Calculated properties

BaCd2P2 (barium cadmium phosphide) in P-3m1, no. 164 by r2SCAN meta-GGA => cell parameter a 4.426 Å, c lattice constant 7.601 Å, mass density 5.461 g/cc, mean nearest-neighbour distance 2.789 Å, d_min(Cd–first shell) 2.670 Å, maximum distance from Cd to its first-shell neighbors 2.765 Å; vs experiment: a = 4.402 Å (powder, Guinier X-ray diffraction)
YAu4Ag2 in I4/mmm, -2% biaxial strain in the (001) plane by r2SCAN meta-GGA => cell parameter a 6.971 Å, c lattice constant 5.470 Å, mass density 13.65 g/cc, mean nearest-neighbour distance 2.792 Å, d_min(Au–first shell) 2.776 Å, maximum distance from Au to its first-shell neighbors 3.367 Å
Ti4N3 in I4/mmm by r2SCAN meta-GGA => cell parameter a 4.215 Å, c lattice constant 8.513 Å, mass density 5.128 g/cc, mean nearest-neighbour distance 2.064 Å
Zr4N4AtI3 in Fmm2 by r²SCAN+D3(BJ) => cell parameter a 7.518 Å, unit-cell parameter b 8.208 Å, c lattice constant 19.09 Å, mass density 5.703 g/cc, mean nearest-neighbour distance 2.426 Å